We ran DFT-PBE on the (10-10) surface of wurtzite MgTe (P63mc) (16.0 Å film) and found that its surface energy is 0.29 J/m².
When a neutral Al-site vacancy (site 4 of 4) in Al4HfZrC5 (R3m, No. 160) (33-site supercell) is calculated with WC (remark: doubtful), the density of states within about 0.4 eV of the Fermi level is 0.287 states/eV per atom.
When the (0 0 1) surface of Ni3Ga2Sn2 (C2/m, No. 12) (slab thickness = 4.9 Å) is calculated with DFT-PBE, the surface energy is 0.76 J/m².
We ran mBJ on ordered Mg0.25Zn0.75O (Pm-3m, No. 221) and found that its computed widest gap near the Fermi level is 3.141 eV and its computed gap between filled and empty levels is 3.141 eV. Experimentally, Mg0.25Zn0.75O (alloy, P63mc) has a band gap of 3.83 eV (film, optical absorption).
When a two-dimensional structure of Ge3H (F substituted for the outermost H atoms) is calculated with DFT-PBE, the mean distance to the nearest neighbour is 2.125 Å, the height between the outermost atoms is 10.90 Å and the distance from a replaced site to the nearest atom of the rest of the film is 1.771 Å.
We ran HSE03 on a (100)-cut slab of GeTe (roughly 12 Å in thickness, outermost Ge sites occupied by Pb) and found that its computed band gap is 0.65 eV.
When the (0 0 1) surface of RhCo2 (Immm, No. 71) (slab thickness = 3.8 Å) is calculated with DFT-PBE, the density of states within about 0.2 eV of the Fermi level is 1.770 states/eV per atom, the spin polarisation near the Fermi level is -59.27 % and the largest spin moment on one atom is 1.990 μB.
We ran WC on In substituting for Si (next to 1 Hf, 2 Si, 4 Ti and 2 Zr) in HfZrTi2Si4 (P-1) (1 in 16) (remark: doubtful: it includes the strain energy of another functional's geometry) and found that its substitution energy is 2.05 eV.
When the (1 1 0) surface of Sc2Ta2GaAs (F222, No. 22) (slab thickness = 11.4 Å) is calculated with DFT-PBE, the surface energy is 1.72 J/m².
When TiMoN2 (P63/mmc) is calculated with r2SCAN+SOC, the density of states within about 0.4 eV of the Fermi level is 0.524 states/eV per atom.
When the (0 0 1) surface of NbWTi2O8 (Immm, No. 71) (slab thickness = 6.8 Å) is calculated with DFT-r2SCAN, the density of states within about 0.2 eV of the Fermi level is 0.931 states/eV per atom.
When the (11-20) surface of NaSnP (P63mc) (5.9 Å film) is calculated with DFT-r2SCAN, the ionization potential is 4.32 eV.